Calculated properties

SevenNet-l3i5 (machine-learned potential) run on Zn6HfMg2 (P6/mmm, no. 191) finished: formation energy = -0.15 eV per atom
PET-OMAD-S (machine-learned potential) run on PbSn2Ir3 (R32, no. 155) finished: volume = 19.7 Å³ per atom
DFT-HSE06 run on Cs2K2ZnP2 (R-3m) (remark: without LO-TO splitting) finished: highest zone-center phonon = 405 cm⁻¹
PET-OMAD-S (machine-learned potential) run on PtRh7 (Fm-3m, no. 225) finished: bulk modulus = 283 GPa
DFT-PBEsol run on ZnHgBeS3 (Imm2, no. 44), +0.75% equibiaxial strain in (100) (remark: doubtful) finished: static dielectric constant = 13.7
DFT-PBEsol run on BaSr3Zn2 (P4mm) finished: phonon-limited resistivity at 300 K = 36.2 μΩ cm
MACE-MPA-0 (machine-learned potential) run on AlInBSb3 (P3m1, no. 156) finished: lowest optical phonon at the zone centre (negative if imaginary) = 38.27 cm⁻¹
optB88-vdW run on Zn2AuZr (P4/mmm, no. 123) finished: volume = 17.8 Å³ per atom
DFT-PBEsol run on Ga6PdCe (P4/mmm, no. 123) finished: magnetic moment = 0.03 μB per atom; vs experiment: saturation moment per atom = 0.1375 μB (layered tetragonal, single crystal, in a saturating field, 2 K, SQUID magnetization)
MACE-MPA-0 (machine-learned potential) run on ScGa3O6 (R-3, no. 148) finished: elastic constant C44 = 82.30 GPa, Poisson's ratio (Hill average) = 0.362, longitudinal speed of sound in a polycrystal = 6.705 km/s, transverse speed of sound in a polycrystal = 3.121 km/s, elastic Debye temperature = 472.6 K
r2SCAN+D3(BJ) run on CuPN2 (I-42d, no. 122), -0.8% equibiaxial strain in (110) finished: volume = 9.4 Å³ per atom
DFT-PBEsol run on In6P2AsSb3 (P3m1, no. 156) finished: shear modulus (Hill average) = 24.06 GPa, Young's modulus (Hill average) = 62.25 GPa, elastic constant C11 = 86.88 GPa, elastic constant C12 = 33.47 GPa, elastic constant C13 = 29.14 GPa, elastic constant C33 = 95.81 GPa
DFT (LDA) run on RbKCsRhH6 (P3m1) finished: mean electronic relative permittivity = 2.817, long-wavelength refractive index (mean over directions) = 1.679, birefringence (extraordinary less ordinary index) = 0.026
r2SCAN+rVV10 run on Sc3Ir3Co3Al2In (Imm2) finished: density of states within about 0.4 eV of the Fermi level = 0.316 states/eV per atom, energy of mixing from ScIrCoAl and ScIrCoIn in the F-43m structure = 4.319 meV/atom
DFT (LDA) run on AuBa2O2Cl (R-3m, no. 166) (remark: doubtful: it includes the strain energy of another functional's geometry) finished: formation energy = -2.21 eV per atom
DFT-HSE06 run on B20 FeSi finished: computed smallest direct gap = 1.515 eV; vs experiment: smallest direct gap = 0.08 eV (single crystal, 4.2 K, infrared reflectivity and THz spectroscopy)
PBEsol+D3(BJ) run on Al3AgAs2Te2 (P-4m2, no. 115), +0.8% equibiaxial strain in (100) finished: computed band gap = 0.69 eV
DFT (LDA) run on ordered Hg0.25Cd0.75Se0.25Te0.75 (R3m, no. 160) finished: lowest optical phonon at the zone centre (negative if imaginary) = 18.91 cm⁻¹
DFT-PBEsol run on Fe5Ni (P4/mmm) (remark: not the ground state) finished: computed band gap = 0.00 eV
GW (G0W0 from r2SCAN) run on ordered GeS0.5Se1.5 (Cm, no. 8), -3.6% equibiaxial strain in (001) finished: computed band gap = 2.45 eV
DFT-HSE06 run on AuCsF6 (R-3, no. 148), -3% equibiaxial strain in (10-10) finished: computed band gap = 4.47 eV
DFT-PBEsol run on B2AsP (P-4m2, no. 115) finished: volume = 12.6 Å³ per atom
PET-OMat-S (machine-learned potential) run on AgCu5Si (P4/mmm, no. 123) finished: lowest optical phonon at the zone centre (negative if imaginary) = 82.11 cm⁻¹
PBEsol+DMFT run on ZnPtRhY (F-43m, no. 216) finished: computed band gap = 0.00 eV
MACE-MPA-0+D3(BJ) (machine-learned potential) run on RhCaO6I (P312, no. 149) finished: shear modulus (Hill average) = 47.54 GPa, Young's modulus (Hill average) = 121.8 GPa, elastic constant C11 = 195.1 GPa, elastic constant C12 = 75.17 GPa, elastic constant C13 = 58.63 GPa, elastic constant C33 = 104.3 GPa
DFT-HSE06 run on TaSiP (P4/nmm) finished: computed band gap = 0.00 eV
vdW-DF2 run on ordered Sb2Se2Te0.5S0.5 (P2/m, no. 10) (remark: without LO-TO splitting) finished: highest zone-center phonon = 179 cm⁻¹
PET-OMAD-S (machine-learned potential) run on Na2Ag2SeTe (P-6m2) finished: shear modulus (Hill average) = 13.64 GPa, Young's modulus (Hill average) = 36.11 GPa, elastic constant C11 = 94.74 GPa, elastic constant C12 = 57.58 GPa, elastic constant C13 = 20.08 GPa, elastic constant C33 = 22.99 GPa
SCAN+rVV10 run on ordered Mg0.5Zn0.5O (P4/mmm, no. 123) finished: computed smallest direct gap = 3.679 eV; vs experiment: Mg0.5Zn0.5O (alloy, P63mc): band gap = 4.5 eV (film)
DFT-PBEsol run on AlGa3BP5 (Imm2, no. 44) finished: volume = 18.3 Å³ per atom
rev-vdW-DF2 run on Au2InPdSb2 (R3m) finished: density of states within about 0.2 eV of the Fermi level = 0.491 states/eV per atom
DFT-HSE06 run on SrCaZnAs2 (Cmc21) finished: computed band gap = 1.41 eV